crystal	space group	measured	functional	atomic volume [Å³ per atom]
YPtCd2	Cmcm	-	r²SCAN	21.7
CrO	C2/m	-	r2SCAN+U	11.7
Mn4NiZnB4	Pmm2	-	r²SCAN	9.3
BiSn7Pd4	C2/c	-	r²SCAN	22.4
AgK3I4	P-421c	-	r2SCAN+rVV10	36.7
Cs3Cr2Br2Cl7	Cm	-	r2SCAN+U	30.5
AlNi2LiO4	Cmmm	-	PBE+U	9.1
KTlI2	I41/amd	-	r²SCAN	44.2
Rb2GeCl4	I4/mmm	-	r²SCAN	31.8
Au4AgY2Lu3	R-3m	-	r²SCAN	22.2
ZnLu2SrO5	Cmcm	-	r²SCAN	13.4
BiAsO4	I41/a	volume 12.58 Å³/atom (diffraction)	r²SCAN	12.7